Simulation summary

SnSSe (space group I41md, no. 109), +1% uniaxial strain along [110]
functional: DFT-r2SCAN
remark: without LO-TO splitting
highest-frequency Γ mode without LO–TO splitting: 304 cm^-1

Cs2La2ZnCdTe6 (space group Amm2)
functional: DFT-HSE06
calculated electronic band gap: 2.42 eV

CdHgSeTe (space group P3m1, no. 156)
functional: DFT-r2SCAN
calculated electronic band gap: 0.00 eV

Y2H2TeSe3 (space group Pm, no. 6)
functional: rVV10
remark: doubtful
harmonic mean of the directional hole effective masses: 0.447 mₑ

WMo8 (space group I4/mmm)
functional: DFT-PBEsol
B0: 285 GPa

CdZn5S4Te2 (space group Cm, no. 8)
functional: DD-r2SCANH+SOC
calculated direct gap Eg,dir: 1.944 eV

In4GaP2Sb3 (space group R3m, no. 160), +0.8% biaxial strain in the (0001) plane
functional: DFT-HSE06
strain energy Es: 1.340 meV/atom
average of the two in-plane principal stresses (tension taken as positive): 0.885 GPa

intermetallic Ta2VCo2Mo (space group C2/m, no. 12)
functional: WC
mean density of states in a window of roughly ±0.2 eV centred on EF: 1.306 states/eV per atom

intermetallic BaCa2Al (space group P4/mmm, no. 123), on the lattice of BaCa2Mg
functional: DFT-r2SCAN
remark: doubtful
mean density of states in a window of roughly ±0.2 eV centred on EF: 1.092 states/eV per atom

PdPbF6 (palladium lead fluoride) (space group R-3, no. 148), -1% biaxial strain in the (0001) plane
functional: DFT-PBEsol
remark: doubtful: two programs disagree under PBEsol
atomic volume: 16.0 A^3/atom

silver(I) telluride (Ag2Te) (space group P212121, no. 19)
functional: SOGGA
atomic volume: 21.6 A^3/atom
experiment: Ag2Te (P21/c): volume = 22.61 Å³/atom (diffraction)

Ga3N2As (space group P3m1, no. 156)
functional: AM05
mean density of states in a window of roughly ±0.4 eV centred on EF: 0.093 states/eV per atom

Ti4ZnCoN2 (titanium zinc cobalt nitride) (space group Amm2, no. 38), -1.2% biaxial strain in the (010) plane
functional: PET-OMat-S (machine-learned potential)
strain energy Es: 4.302 meV/atom
average of the two in-plane principal stresses (tension taken as positive): -4.677 GPa

Cs2Au2ZnHgTe4 (space group C222, no. 21)
functional: WC
remark: doubtful: it includes the strain energy of another functional's geometry
enthalpy of formation: -0.45 eV/atom

BeCN2 (space group I-42d, no. 122), at 3 GPa
functional: DFT-HSE06
calculated direct gap Eg,dir: 5.796 eV

Zr4ZnInN2 (zirconium zinc indium nitride) (space group P-6m2, no. 187)
functional: r2SCAN+rVV10+SOC
enthalpy of formation: -1.20 eV/atom

GaAl6As5Sb2 (space group R3m, no. 160)
functional: SCAN+rVV10
calculated direct gap Eg,dir: 0.377 eV

V2Te (vanadium telluride) (space group P4/nmm, no. 129), on the lattice of Ta2Te
functional: HSE06+D3(BJ)
mean density of states in a window of roughly ±0.2 eV centred on EF: 0.420 states/eV per atom

intermetallic Rh2PtAl3 (space group P4/mmm, no. 123), on the lattice of Rh2CuAl3
functional: DFT-HSE06
mean density of states in a window of roughly ±0.2 eV centred on EF: 0.320 states/eV per atom

ordered PbGe0.5Sn0.5 (space group R-3m, no. 166)
functional: DFT-r2SCAN
atomic volume: 35.3 A^3/atom

ordered Sn0.25Ge0.75O2 (space group P2/m, no. 10)
functional: DFT-PBEsol
calculated electronic band gap: 1.19 eV

ordered HgSe0.75S0.25 (space group Amm2, no. 38), at 3 GPa
functional: MACE-MPA-0 (machine-learned potential)
remark: without LO-TO splitting
highest-frequency Γ mode without LO–TO splitting: 241 cm^-1

silver indium diselenide (AgInSe2) (space group P3m1, no. 156)
functional: DFT-r2SCAN
enthalpy of formation: -0.44 eV/atom
experiment: AgInSe2 (I-42d): formation enthalpy = -241.8 kJ/mol

MgHf2C (space group P63/mmc)
functional: PET-MAD-S 1.6 (machine-learned potential)
remark: without LO-TO splitting
highest-frequency Γ mode without LO–TO splitting: 573 cm^-1